Simulation summary

With LDA, we obtain for NiP2 (P21/c) an average volume per atom of 13.4 Å³/atom. When NiP2 (C2/c) is measured, the volume is 14.50 Å³/atom (diffraction).